## Cd6Sr2BaN6 (P-31m, no. 162)
PBEsol results
calculated band-gap energy: 0.00 eV

## (010)-oriented Ga5Cu2Ba surface (Immm, no. 71), 7.1 Å film
HSE12s results
calculated band-gap energy: 0.00 eV

## (010)-oriented YSbS3 surface (P21/m, no. 11), 10.1 Å film
HSE06 results
calculated band-gap energy: 2.12 eV

## Cd2MgSSe2 (Immm, no. 71)
HSE06 results
calculated band-gap energy: 1.07 eV

## (11-20)-oriented ZrYB4 surface (P6/mmm, no. 191), 8.0 Å film
HSEsol results
calculated band-gap energy: 0.00 eV

## (010)-oriented AgAu4Pt surface (Cmc21, no. 36), 22.1 Å film
HSE06 results
calculated band-gap energy: 0.00 eV

## YCuO3 (Pnma), (100) surface, 9.3 Å film
PBEsol results
calculated band-gap energy: 0.19 eV

## (110)-oriented WFe5Si4 surface (P4/mmm, no. 123), 7.7 Å film
HSEsol results
calculated band-gap energy: 0.00 eV

## (001)-oriented SrSeO3 surface (P21/m, no. 11), 18.7 Å film
HSE06 results
calculated band-gap energy: 5.18 eV

## (010)-oriented ZnTe surface (Pmmn, no. 59), 13.2 Å film
r2SCAN results
calculated band-gap energy: 1.97 eV
experiment: bulk ZnTe (sphalerite, F-43m): band gap = 2.25 eV (at Γ)

## BaCu2Se2 (P-3m1)
HISS+SOC results
calculated band-gap energy: 2.04 eV
experiment: BaCu2Se2 (Pnma): band gap = 1.63 eV (diffuse reflectance)

## CaRhSi (P4/nmm), (100) surface, 6.1 Å film
HSE06 results
calculated band-gap energy: 0.00 eV

## (010)-oriented ordered InP0.5Sb0.5 surface (Cm, no. 8), 8.8 Å film
LDA results
calculated band-gap energy: 1.04 eV

## Zn3CuCdMgO6 (P3, no. 143)
PBEsol results
calculated band-gap energy: 0.00 eV

## ordered Hf0.75Zr0.25Fe (P4/mmm, no. 123)
r2SCAN results
calculated band-gap energy: 0.00 eV

## (100)-oriented ZnCoRhTa surface (I-4m2, no. 119), 6.0 Å film
HSE06 results
calculated band-gap energy: 0.00 eV